1. LiAgP2S6 (C2), biaxially strained by -0.5% in the (010) plane: PBEsol atomic volume 20.1 Å^3/atom
2. Cu6AlGa (Pmm2): SevenNet-l3i5 (machine-learned potential) formation energy from the elements -0.16 eV atom⁻¹
3. silver sesquioxide (Fdd2), -1% uniaxial strain parallel to [001]: PBEsol a 10.46 Å, cell length b 12.87 Å, c-axis length 3.647 Å, mass per unit volume 7.136 g cm⁻³, avg. NN distance rNN 1.978 Å, minimum first-shell distance around Ag 1.956 Å; vs lab value: Ag2O3 (Fdd2): a = 10.49, b = 12.869, c = 3.664 Å (diffraction, on the paper's own axes); unstrained Ag2O3 (Fdd2): density 7.084 g/cm³
4. GeSc2Se2Te2 (Imm2): optB88-vdW me* 0.47 mₑ
5. In2GaSb3 (Imm2): LDA mass per unit volume 5.813 g cm⁻³, avg. NN distance rNN 2.684 Å, a 4.472 Å, cell length b 13.42 Å, c-axis length 6.329 Å, average Sb-site bond length (4 nearest neighbors) 2.741 Å
6. Cu6ZnGe (P-6m2), biaxially strained by -1.6% in the (0001) plane: PBE mean density of states in a window of roughly ±0.2 eV centred on EF 0.290 states/eV per atom
7. VAsBr, atomically thin sheet: PBEsol mean density of states in a window of roughly ±0.2 eV centred on EF 0.841 states/eV per atom, electron spin polarization in an energy window around EF -26.94 %, maximum spin magnetic moment on a single atom 0.478 μB
8. Mn2STe (R-3m): r²SCAN (remark: not the ground state) computed VBM–CBM gap 0.00 eV
9. Ga6InAlN8 (P-42m), biaxially strained by -0.5% in the (001) plane: PBEsol atomic volume 11.7 Å^3/atom
10. MoRuN (I-4m2), at 8 gigapascals: r²SCAN relative volume change -2.735 %
11. LiPbAs (P42/mmc): PBEsol (remark: without LO-TO splitting) maximum zone-center phonon frequency (no LO-TO splitting) 531 1/cm
12. KNaZn2F6 (Fm-3m): PW91 computed VBM–CBM gap 3.87 eV
13. Hg5SeTe4 (R3m): Stillinger-Weber (force field) Voigt–Reuss–Hill shear modulus 15.06 GPa, polycrystalline Young's modulus (Hill) 40.55 GPa, elastic constant C11 66.15 GPa, elastic constant C12 34.23 GPa, elastic constant C13 31.62 GPa, elastic constant C33 68.29 GPa
14. HfZr2CN2 (I4mm), biaxially strained by +2.4% in the (001) plane: PBEsol computed VBM–CBM gap 0.00 eV
15. CuPt-ordered InGaP2 (R3m), biaxially strained by -1% in the (0001) plane: PET-OMAD-S (machine-learned potential) (remark: without LO-TO splitting) maximum zone-center phonon frequency (no LO-TO splitting) 349 1/cm; vs lab value: unstrained InGaP2 (alloy, F-43m): highest zone-centre phonon 372 cm⁻¹ (infrared transmission)
16. Ga4NPAs2 (Fmm2): PET-OMAD-S+D3(BJ) (machine-learned potential) atomic volume 18.2 Å^3/atom
17. RuCo3 (C2/m), keeping the FeCo3 lattice: PBEsol computed VBM–CBM gap 0.00 eV
18. demicheleite-(I) (BiSI) (Pnma), -4.5% uniaxial strain along [100], other dimensions held: rev-vdW-DF2 me* 0.32 mₑ
19. CsLi2Sb (Fm-3m): r²SCAN hole eff. mass (directional harmonic avg.) 0.260 mₑ
20. Ge4C (I-4m2): PET-MAD-S 1.6 (machine-learned potential) bulk modulus 98 GPa
21. Ti3Co3Ge2Si (P-62m), biaxially strained by -1% in the (0001) plane: PBE out-of-plane strain ε⊥ for the (0001) orientation 1.073 %
22. YAsTeSe (R3m): PBEsol formation energy from the elements -0.64 eV atom⁻¹
23. TiWRu2 (P4/mmm), biaxially strained by -3% in the (001) plane: r²SCAN out-of-plane strain ε⊥ for the (001) orientation 3.677 %
24. nickel monosilicide (Pmmn): SCAN (remark: doubtful: it includes the strain energy of another functional's geometry) energy difference ΔE with respect to the P213 phase -39.20 meV per atom